Calculated properties

HSEsol run on BiMnSe2Br (001) (space group Pnma), 12.7 Å slab (remark: not the ground state) finished: largest spin moment on one atom = 4.621 μB
SCAN+rVV10 run on Pt3Cu4 (space group R3) finished: density of states within about 0.4 eV of the Fermi level = 0.684 states/eV per atom
r2SCAN run on Ni3NbTi4Ge4 (space group Pm) finished: lattice constant a = 6.434 Å, lattice constant b = 3.654 Å, lattice constant c = 7.462 Å
r2SCAN run on D022 InPd3 finished: density of states within about 0.4 eV of the Fermi level = 0.475 states/eV per atom
MACE-MPA-0 (machine-learned potential) run on Hg4AuAg3S4 (space group P-1) finished: elastic Debye temperature = 90.64 K
HSE06 run on Ti4HfC5 (space group I4/m), Ta-for-Ti substitution (Ta_Ti), 1/12 substitution finished: density of states within about 0.4 eV of the Fermi level = 0.118 states/eV per atom
HSE12 run on Pb2SeTe (110) (space group P2/m), 11.5 Å slab finished: calculated smallest direct gap = 1.342 eV; vs observed: bulk PbSe0.5Te0.5 (alloy, Fm-3m): band gap 0.3 eV (300 K, optical gap)
LDA run on AuNaC2 (110) (space group P4/mmm), 7.9 Å slab finished: surface energy = 0.3 J/m2
SCAN+rVV10 run on Zn3Ir3Mg2 (010) (space group Amm2), 17.8 Å slab finished: work function = 4.7 eV
LDA run on Ba3Pd2Zn4 (space group C2/m), (001) surface, 8.8 Å film finished: surface energy = 0.8 J/m2
PBEsol run on AgNiCo3Nb (space group R3m) finished: density of states within about 0.4 eV of the Fermi level = 1.115 states/eV per atom, spin polarisation near the Fermi level = -39.86 %, largest spin moment on one atom = 0.841 μB, magnetocrystalline anisotropy (positive for an easy axis) = -0.041 meV/atom, magnetocrystalline anisotropy per volume (positive for an easy axis) = -0.539 MJ/m³, orbital moment of the most magnetic element = 0.045 μB
HSE06+D3(BJ) run on Sn3Ta2Se10 (space group P-1), neutral Se-site vacancy (V_Se) (site 2 of 5), 30-atom cell, μi = μi(pure element) (remark: doubtful: it includes the strain energy of another functional's geometry) finished: defect formation energy = 2.2 eV